First-principles data

At the PBE level, HgCdC2O6 (space group R-3) shows a computed minimum vertical band gap of 2.273 eV.
At the PBE level, VP2O7 (space group P21, no. 4) (-2.4% (100) biaxial strain) shows a largest local magnetic moment (spin contribution) of 0.780 μB, an E_strained − E_unstrained of 7.822 meV per atom and a half-trace of the in-plane stress tensor (compression negative) of -3.992 GPa.
According to HSEsol, InGaO3 (space group Cm, no. 8) (-1% strain applied along the [010] axis) has a computed minimum vertical band gap of 2.859 eV. Experimentally, unstrained InGaO3 (β-Ga2O3 type, C2/m) has a band gap of 3.3 eV (approximate).
At the LDA level, sinoite (Si2N2O) (-1% (001) biaxial strain) shows a first-shell N bond distance (max.) of 1.717 angstrom and a strain perpendicular to the (001) plane of 0.209 %.
At the SCAN level, WMo3N4 (space group P-1) shows an electronic density of states near the Fermi level (within about 0.4 eV) of 0.410 states/eV per atom.
According to PBEsol, Li4Fe3NiO8 (space group R-3m, no. 166) has a unit-cell parameter a of 5.639 angstrom, a c of 14.07 angstrom, a mass per unit volume of 4.910 g/cm³ and an average nearest-neighbor distance ⟨d_NN⟩ of 1.962 angstrom.
According to LDA, CuZn2GaS4 (space group I-42m) (+0.75% uniaxial strain along [001]) has a mean atomic volume of 18.3 Å³ per atom. Measurements on unstrained CuZn2GaS4 (I-42m) find a volume of 19.03 Å³/atom (299 K, diffraction).
At the rigid-ion Morse (force field) level, ordered Sn0.5Si0.5O2 (space group P63, no. 173) (P = 12 GPa) shows a mean atomic volume of 16.6 Å³ per atom.
According to PBE+U, EuCo9Sn2 (space group I41/amd) has a unit-cell parameter a of 10.11 angstrom and a c of 6.758 angstrom.
According to LAK, Heusler TiNi2In (+0.75% (001) biaxial strain) has an electronic density of states near the Fermi level (within about 0.2 eV) of 0.815 states/eV per atom and a mean Fermi velocity ⟨v_F⟩ of 2.976 10⁵ m/s.
According to LDA, C15 ZrFe2 (space group Fd-3m) has a computed band gap E_g of 0.00 eV.
At the r2SCAN level, Cr3Ir (space group Pm-3n, no. 223) (+0.8% strain applied along the [110] axis) shows an electronic density of states near the Fermi level (within about 0.2 eV) of 1.437 states/eV per atom, an E_strained − E_unstrained of 0.665 meV per atom and a σ (uniaxial, tension positive) of 2.163 GPa.